According to r2SCAN, Al₂InAs₃ in Cmc2₁, no. 36 has a calculated electronic band gap of 1.75 eV.
According to HSE06, Ge₄TeSe₃ in P3m1, no. 156 has a calculated electronic band gap of 0.28 eV.
According to DD-r2SCANH with spin-orbit coupling, CdPb₂S₃ in P2₁/m, no. 11 has a calculated electronic band gap of 1.31 eV.
According to DD-r2SCANH with spin-orbit coupling, Si₂Te₃I₂ in P4̄, no. 81 has a calculated electronic band gap of 2.43 eV.
According to HSE06, perovskite BiSrO₃ has a calculated electronic band gap of 1.19 eV.
According to r2SCAN, cotunnite-type EuF₂ has a calculated electronic band gap of 0.94 eV.
At the HSE06 level, Al₂BaSe₄ in Cccm, no. 66 shows a calculated electronic band gap of 4.03 eV.
According to HSEsol, Re₂Ag₆O₈TeSe in P2₁, no. 4 has a calculated electronic band gap of 1.95 eV.
At the HSE06 level, Sn₅O₆ in P2/c, no. 13 shows a calculated electronic band gap of 1.17 eV.
According to HSE06, Al₃ScC₃ in P6₃/mmc, no. 194 has a calculated electronic band gap of 0.74 eV.
According to HSE06, SnTe in I4/m, no. 87 has a calculated electronic band gap of 0.85 eV. When SnTe (rock-salt, Fm-3m) is measured, the band gap is 0.3 eV (0 K, direct).
According to HSE06, InGa₃B₄O₁₂ in P2₁/c, no. 14 has a calculated electronic band gap of 5.85 eV.
According to r2SCAN, LiPt2Ge in I4/mcm has a calculated electronic band gap of 0.00 eV.
At the HSE06 level, HgW18S35 in P3m1 shows a calculated electronic band gap of 0.38 eV.
According to HSE06, Ti₃La₂O₉ in C2/m, no. 12 has a calculated electronic band gap of 3.56 eV.
According to HSE06, Ga₅NaS₈ in P4̄2m, no. 111 has a calculated electronic band gap of 2.73 eV.
At the HSE06 level, Pr₂CI₂ in P3̄m1, no. 164 (remark: 4f levels left out) shows a calculated electronic band gap of 0.90 eV.
According to r2SCAN+rVV10, BeCd₄S₅ in I4̄, no. 82 has a calculated electronic band gap of 2.02 eV.
At the HSE06 level, LaO(NO3) in P-62m shows a calculated electronic band gap of 3.37 eV.
According to HSE06, HfCd₂SiO₆ in P2₁/c, no. 14 has a calculated electronic band gap of 3.90 eV.
According to HSE06, Na4Li3Ba8AgTe8F8 in P-42m has a calculated electronic band gap of 3.34 eV.
At the HSE06 level, WSrO₄ in P2₁/c, no. 14 shows a calculated electronic band gap of 6.34 eV.
According to HSE06, Ba6PdGe14Si9O54 in P3 has a calculated electronic band gap of 4.23 eV.
According to HSE06, ScSbO₄ in I4₁md, no. 109 has a calculated electronic band gap of 3.03 eV.
According to DD-r2SCANH with spin-orbit coupling, Al₇Zn₇AgGeP₈S₈ in R3m, no. 160 has a calculated electronic band gap of 1.86 eV.
According to HSE06, TiK₂GeO₅ in P4/nmm, no. 129 has a calculated electronic band gap of 4.99 eV.
According to HSE06, GdLiSi₂N₄ in Pc, no. 7 has a calculated electronic band gap of 4.64 eV.
According to HSE06, Sm₄(HO₂)(SeO₃)₄(OH)₃·4H₂O in P1, no. 1 (remark: 4f levels left out) has a calculated electronic band gap of 5.57 eV.
At the r2SCAN+rVV10 level, BaGe₆ in R3̄m, no. 166 shows a calculated electronic band gap of 0.00 eV.
At the HSE06 level, NaNbO3 in Cc shows a calculated electronic band gap of 5.23 eV. Experiment gives NaNbO3 (Pbcm) an optical gap of 3.5 eV (at an unstated temperature, by electron energy-loss spectroscopy, on a polycrystal).
At the r2SCANh level, RbOCN in Ima2, no. 46 shows a calculated electronic band gap of 6.01 eV.
According to r2SCAN, MgAs₂O₅ in P1̄, no. 2 has a calculated electronic band gap of 4.09 eV.